At the SevenNet-0+D3(BJ) (machine-learned potential) level, ZrTiO4 in No. 166 shows an atomic volume of 10.2 Å^3/atom.
According to HSE06, vacancy-ordered double perovskite cesium chloroplatinate has a computed E_gap of 3.43 eV. In the lab, it shows an optical gap of 2.16 eV (powder).
At the r²SCAN+rVV10 level, h-boron nitride (+2.4% uniaxial strain along [1-100]) shows an atomic volume of 9.0 Å^3/atom. Experiment gives unstrained BN (P63/mmc) a volume of 9.04 Å³/atom (diffraction).
According to PBEsol, silica in No. 141 (+1.5% biaxial strain in the (100) plane) has an atomic volume of 8.8 Å^3/atom. In the lab, unstrained SiO2 (P3121) shows a volume of 12.58 Å³/atom (diffraction).